First-principles data

| formula | space group | case | experiment | functional | result |
|---|---|---|---|---|---|
| cubic CoCu | Fd-3m | - | - | TPSS | net magnetic moment μ 0.81 μ_B/atom |
| tetragonal As2BaFe2 | - | (110) in-plane biaxial strain of -0.75% | unstrained As2BaFe2 (I4/mmm): volume 20.43 Å³/atom (293 K, diffraction) | MACE-MPA-0 (machine-learned potential) | V/N 19.4 Å³ per atom |
| tetragonal Be12Zr | I4/mmm | - | - | PW91 | N(E) within ~0.4 eV of E_F 0.189 states/eV per atom |
| trigonal AlGaN2 | P3m1 | - | Al0.5Ga0.5N (alloy, P63mc): electronic permittivity 4.4 (film, in the basal plane, infrared ellipsometry) | DFT-PBEsol | minimum optical phonon frequency ω_min at the Γ point (imaginary modes negative) 181.4 cm⁻¹; average high-frequency dielectric constant 5.129; directionally averaged long-wavelength refractive index 2.265; birefringence Δn (n_e − n_o) 0.038 |